Computed values

Formula; Symmetry; Case; Functional; Remark; Result; observed
orthorhombic Na2SO4; Cmcm, no. 63; neutral vacancy on the O sublattice (VO) (3-fold site), 28-atom simulation cell, with respect to the elemental phases; MACE-MPA-0 (machine-learned potential); -; E_f 3.04 eV; -
trigonal CdZn3S4; P3m1, no. 156; neutral vacancy on the S sublattice (VS) (site 2 of 4), cell size N_atoms = 32; HSE06@PBE; -; "calculated largest energy gap near the Fermi level 2.168 eV; calculated energy gap between occupied and unoccupied states 2.168 eV"; Cd0.25Zn0.75S (alloy, P63mc): band gap = 3.2 eV (film, optical absorption)
trigonal Si2GeSn(11-20); P3m1, no. 156; 8.2-Å-thick slab passivated with hydrogen; DFT-HSE06; -; ionization potential 5.14 eV; -
rhombohedral Sb; R-3m; (11-20) surface, 8.8 Å film; DFT-PBE; -; "mean nearest-neighbour distance 2.896 Å; geometric slab thickness excluding atomic radii 6.357 Å; minimum interatomic distance 2.876 Å"; -
hexagonal NaMo3Se3(0001); P63/m, no. 176; 11.2 Å slab; DFT-r2SCAN; -; electron work function 4.57 eV; -
hexagonal WN2(11-20); P-6m2, no. 187; 7.2 Å slab; SevenNet-l3i5+D3(BJ) (machine-learned potential); -; surface energy per unit area 2.92 J/m²; -
rhombohedral In2PAs; R3m, no. 160; neutral antisite As on the In sublattice (AsIn) (next to 1 As and 3 P), cell size N_atoms = 28; DFT-PBE; -; "mean outward NN displacement Δr around the defect -0.027 Å; largest displacement magnitude among host-lattice atoms 0.065 Å"; -
trigonal Zn2SSe(11-20); P3m1, no. 156; 7.8 Å slab; PBEsol+D3(BJ); -; ionization potential 6.01 eV; -
monoclinic Ge5Si7; Cm, no. 8; -; DFT-PBEsol; -; ΔHf 0.02 eV/atom; -
hexagonal TaNbC2(11-20); P-6m2, no. 187; 9.1 Å slab; DFT-PBEsol; -; electron work function 3.98 eV; -
rutile SnO2; -; substitutional Cl on the O site (ClO), substitution level 1/16; AM05; -; "calculated largest energy gap near the Fermi level 0.410 eV; calculated energy gap between occupied and unoccupied states 0.000 eV"; undoped SnO2 (rutile, P42/mnm): band gap = 3.8 eV (powder, UV-vis-NIR diffuse reflectance)
orthorhombic GaAl5As5P; Pmm2, no. 25; -; DFT-PBE; -; "mass per unit volume 3.655 g/cm³; mean nearest-neighbour distance 2.450 Å; a-axis length 4.031 Å; unit cell dimension b 12.09 Å; c-axis lattice parameter 5.687 Å; average bond length from As to its 4 closest atoms 2.478 Å"; -
orthorhombic Ga3As2Sb(010); Imm2, no. 44; 18.6 Å slab; HSE06@PBE; -; ionization potential 4.82 eV; -
orthorhombic CuAlAsBr; I212121, no. 24; substitutional Pb on the Al site (PbAl), with 12.5% lead and -1.6% equibiaxial strain parallel to (001) in the ordered crystal's frame; LDA+U; doubtful; "total magnetization of the cell 0.168 μB; highest spin moment of any atom 0.042 μB"; -
Hf2Ta3; C2/m; -; DFT (LDA); -; minimum interatomic distance 2.775 Å; -
monoclinic SnSiO4; P21/c, no. 14; -; HSE06@PBE; -; calculated bandgap energy 3.99 eV; -
cubic Si3As4; P-43m, no. 215; substitutional Sn on the As site (SnAs), substitution level 1/16; MACE-MPA-0 (machine-learned potential); -; energy of substitution 0.54 eV; -
AuAlV2O7; C2; W substituting for V, 1 in 6; revPBE; doubtful: it includes the strain energy of another functional's geometry; energy of substitution 1.86 eV; -
monoclinic Al4P3Sb; Cm, no. 8; neutral antisite P on the Al sublattice (PAl) (site 4 of 4), cell size N_atoms = 32; DFT (LDA); -; "calculated largest energy gap near the Fermi level 0.406 eV; calculated energy gap between occupied and unoccupied states 0.406 eV"; -
monoclinic Li4Mg2Ag8ZnCd; P2/m, no. 10; -; DFT (LDA); doubtful: it includes the strain energy of another functional's geometry; ΔHf -0.19 eV/atom; -
hexagonal ZrN; P63/mmc, no. 194; neutral vacancy on the N sublattice (VN), zirconium-rich, 36 atoms/cell; DFT-PBEsol; -; E_f -0.25 eV; -
monoclinic InGa3AlP4As; Cm, no. 8; -; B3LYP; doubtful: it includes the strain energy of another functional's geometry; enthalpy of mixing ΔH_mix from the Cm end members Ga4AlP4As and In4AlP4As 9.972 meV per atom; -
rhombohedral Ti2Pt2GeSi; R3m, no. 160; -; PET-OMat-S (machine-learned potential); -; K0 158 GPa; -
orthorhombic Fe2PtNi; Pmmm, no. 47; -; EAM (force field); -; K0 167 GPa; -